At the PET-OMat-S (machine-learned potential) level, NaBSe2 in Cm (at 5 GPa) shows a cell volume per atom of 20 Å3/atom.

At the LDA level, CoNi<sub>2</sub>Si<sub>6</sub> in Immm (biaxially strained by -2.4% in the (001) plane) shows a cell volume per atom of 12 Å3/atom.

At the PBEsol level, GeSb<sub>2</sub>S<sub>2</sub>Te<sub>2</sub> in Imm2 shows a cell volume per atom of 27 Å3/atom.

According to r²SCAN, Pb2CaCl6 in I4/mmm has a cell volume per atom of 29 Å3/atom.

According to EAM (force field), Ti2CuAl in Cmmm has a cell volume per atom of 16 Å3/atom.

According to PET-MAD-S 1.6 (machine-learned potential), ordered In<sub>0.5</sub>Ga<sub>0.5</sub>Sb in P3m1 has a cell volume per atom of 32 Å3/atom.

According to MEAM (force field), hcp iridium in P6<sub>3</sub>/mmc has a cell volume per atom of 14 Å3/atom. In experiments on Ir (Fm-3m), the volume is 14.15 Å³/atom (diffraction).

According to PBE, Ru<sub>2</sub>IrNi in P2/m has a cell volume per atom of 13 Å3/atom.

According to PET-OMat-S+D3(BJ) (machine-learned potential), GeSi3O8 in C2 (+2% biaxial strain in the (100) plane) has a cell volume per atom of 14 Å3/atom.

According to r²SCAN, AlNbO<sub>4</sub> (aluminum orthoniobate) in Cmmm has a cell volume per atom of 10 Å3/atom.

According to SevenNet-0 (machine-learned potential), Cd<sub>2</sub>HgTe<sub>3</sub> in I-4m2 has a cell volume per atom of 37 Å3/atom.

According to PET-OMAD-S (machine-learned potential), In2AlP2Sb in Imm2 (+0.75% biaxial strain in the (100) plane) has a cell volume per atom of 27 Å3/atom.

At the PBEsol level, ordered Hf<sub>0.25</sub>Zr<sub>0.5</sub>Ti<sub>0.25</sub>O<sub>2</sub> in C222 (-0.8% [001] uniaxial strain) shows a cell volume per atom of 13 Å3/atom.

According to PET-OMAD-S (machine-learned potential), CuSe (cupric selenide) in Cmcm (biaxially strained by +1.6% in the (001) plane) has a cell volume per atom of 19 Å3/atom. Experiment gives unstrained CuSe (P63/mmc) a volume of 19.31 Å³/atom (diffraction).

According to r²SCAN, Y<sub>4</sub>AgHg<sub>2</sub>Cd in R-3m has a cell volume per atom of 25 Å3/atom.

According to PBE, L12 Pt<sub>3</sub>Cd has a cell volume per atom of 16 Å3/atom.

According to SevenNet-l3i5 (machine-learned potential), Sc2GaAl3N6 in Cm (-1% uniaxial strain along [001]) has a cell volume per atom of 12 Å3/atom.

At the LDA level, Fe<sub>7</sub>Pd in Im-3m shows a cell volume per atom of 11 Å3/atom.

At the PET-MAD-S 1.6 (machine-learned potential) level, AlMoN<sub>2</sub> in P-3m1 shows a cell volume per atom of 9 Å3/atom.

According to PBEsol, ZnS (zinc(II) sulfide) in P6<sub>3</sub>/mmc has a cell volume per atom of 16 Å3/atom. In experiments on ZnS (P63mc), the volume is 19.81 Å³/atom (diffraction).

At the r²SCAN level, Mg<sub>2</sub>TlAl in F-43m shows a cell volume per atom of 22 Å3/atom.

At the PBE level, Zn<sub>4</sub>As<sub>2</sub>S in P4/mmm shows a cell volume per atom of 20 Å3/atom.

At the LDA level, PbZnSe<sub>2</sub> in P-6m2 (at 0.5 gigapascals) shows a cell volume per atom of 28 Å3/atom.

According to PBE+D3(BJ), ordered ReSe1.25Te0.75 in #156 has a cell volume per atom of 21 Å3/atom.

According to MACE-MPA-0 (machine-learned potential), ordered Ba<sub>0.5</sub>Sr<sub>0.5</sub>TiO<sub>3</sub> in Fm-3m (biaxially strained by +0.5% in the (001) plane) has a cell volume per atom of 13 Å3/atom.

According to r²SCAN, MgS (magnesium monosulfide) in P3m1 (biaxially strained by +2% in the (0001) plane) has a cell volume per atom of 23 Å3/atom. Measurements on unstrained MgS (Fm-3m) find a volume of 17.61 Å³/atom (diffraction).

At the LDA level, TiVW<sub>2</sub>N<sub>2</sub> in C222<sub>1</sub> (biaxially strained by -1% in the (001) plane) shows a cell volume per atom of 11 Å3/atom.

At the PBEsol level, RbLaTiO<sub>4</sub> in I4mm (biaxially strained by -2.4% in the (100) plane) shows a cell volume per atom of 16 Å3/atom.

According to r²SCAN, HfNb<sub>3</sub>O<sub>8</sub> in Immm (biaxially strained by +1.2% in the (010) plane) has a cell volume per atom of 12 Å3/atom.

According to PBE, In in Im-3m has a cell volume per atom of 28 Å3/atom. In experiments on In (I4/mmm), the volume is 25.49 Å³/atom (diffraction).

According to WC, zinc-blende tantalum(IV) carbide has a cell volume per atom of 14 Å3/atom. Experiment gives TaC (Fm-3m) a volume of 11.04 Å³/atom (diffraction).

At the LDA level, Na<sub>6</sub>CTe in P-6m2 shows a cell volume per atom of 24 Å3/atom.